Calculated properties

With GGA-PBE, we obtain for CsNiCl3 (cesium nickel chloride) (Pm-3m, no. 221) a magnetic moment of 0.00 Bohr magnetons per atom. With r2SCAN+rVV10, we obtain for TlLuF6 (P-6m2, no. 187) an average volume per atom of 11.2 Å³ per atom. With DFT-LDA, we obtain for In2HfI6 (P-31m) a D_calc of 5.63 g/cm^3. With RPBE, we obtain for Pr5Pt3Au (P63/mcm, no. 193) (compare: mixture) (remark: 4f levels left out) a volume calculated with the RPBE functional of 27.42 Å³ per atom and a ΔE_f (RPBE) of -0.803 eV per atom. With r²SCAN, we obtain for Sr2NiO3Cl (P4/nmm) a calculated band gap E_g of 0.00 eV. With r2SCAN linear response, mean field, we obtain for quadruple perovskite DyCu3Fe4O12 (Im-3) a T_N^MFA (linear response) of 841 K. Measurements on BaZn2As2 (Pnma) find a volume of 23.19 Å³/atom (diffraction). With r²SCAN, we obtain for BaZn2As2 (P-3m1, no. 164) an average volume per atom of 24.1 Å³ per atom. With HSEsol, we obtain for NaBeAs (P-6m2, no. 187) a ΔE_f of -0.46 eV per atom. Calculations on PbLaMgOsO6 (R3, no. 146) with r²SCAN yield a D_calc of 8.73 g/cm^3 and a cohesion energy of 5.60 eV per atom. With r2SCANh, we obtain for LaCrO4 (lanthanum chromate(V)) (P21/c, no. 14) a r2SCANh band gap of 1.53 eV and a r²SCANh direct–fundamental gap difference of 0.08 eV. Calculations on LiNi4ZnGe2 (P4/mmm) with r²SCAN yield a modulus of rigidity (G) of 46 GPa and a Young modulus of 126 GPa. Measurements on CdVO3 (Pnma) find a net moment of 0.2 μB/atom (roughly, at 2 K, by SQUID magnetometry, on a polycrystal). Calculations on CdVO3 (Cmcm, no. 63) with r²SCAN yield a largest atomic magnetic moment of 0.71 μ_B, a J_s of 0.00 T and an energy of the lowest non-ferromagnetic order relative to the ferromagnetic state of -1 meV per magnetic atom. Calculations on MnF4 (manganese tetrafluoride) (Pmmn, no. 59) with r2SCAN+U yield a D_calc of 3.72 g/cm^3 and an energy relative to competing phases of 7 meV/atom. Calculations on C8H7ONS (Pc, no. 7) with r2SCAN+D4 yield a magnetic moment of 0.00 Bohr magnetons per atom. With r2SCAN+rVV10, we obtain for WMoTe4 (P-6m2, no. 187) a magnetic moment of 0.00 Bohr magnetons per atom. Calculations on TlInBr2 (Amm2) with AFQMC on cohesion (with the RPA's size correction) yield an atomisation energy per atom calculated with AFQMC of 2.84 eV per atom and a relative correlation contribution to the cohesive energy of 43 %.